Computed values

Be2TaVC2 (P-6m2), +1.5% biaxial strain in the (10-10) plane, other dimensions held by PBE → density of states within about 0.2 eV of the Fermi energy 0.524 states/eV per atom, energy relative to the unstrained structure 6.752 meV per atom, average of the two in-plane principal stresses (tension taken as positive) 7.980 GPa
Ga3AlP3Sb (Amm2) by PET-MAD-S 1.6 (machine-learned potential) (remark: without LO-TO splitting) → highest phonon wavenumber at q = 0 (without LO–TO splitting) 444 1/cm
hexagonal close-packed palladium, biaxial ε_∥ = +1%, (101̄0) plane by rev-vdW-DF2 → cell volume per atom 15.4 A^3/atom; vs measured: unstrained Pd (Fm-3m): volume 14.71 Å³/atom (diffraction)
intermetallic Mn₂Fe₂Co (Cm, No. 8), biaxial ε_∥ = +2.4%, (001) plane by MEAM (force field) → cell volume per atom 12.0 A^3/atom
MgSiN2 (P-6m2) by r2SCAN+D3(BJ) → E_form -0.71 eV/atom
zinc blende ZnS, biaxial ε_∥ = -1%, (001) plane by Stillinger-Weber (force field) → energy relative to the unstrained structure 1.154 meV per atom, average of the two in-plane principal stresses (tension taken as positive) -0.981 GPa
intermetallic NbRuIrCo (Pmmm, No. 47) by LAK → density of states within about 0.2 eV of the Fermi energy 0.803 states/eV per atom, mean Fermi speed 3.966 10⁵ m/s
silica (C2, No. 5), +3.6% [100]/[010] shear strain by BKS (force field) → energy relative to the unstrained structure 1.029 meV per atom, shear stress component 0.536 GPa
titanium nickel silicide TiNiSi₂ (P4/mmm, No. 123), ε_biax = +1.5% in the (010) plane, all other strains zero by PBE → calculated band-gap energy 0.00 eV
MoWSe4 (P-3m1), -1.2% uniaxial strain along [11-20] by MACE-MPA-0+D3(BJ) (machine-learned potential) → cell volume per atom 20.3 A^3/atom
AlBN2 (P-6m2) by LDA → cell volume per atom 11.8 A^3/atom
cadmium zinc gallium oxide CdZnGa₄O₈ (F4̄3m, No. 216) by TPSS → cell volume per atom 11.2 A^3/atom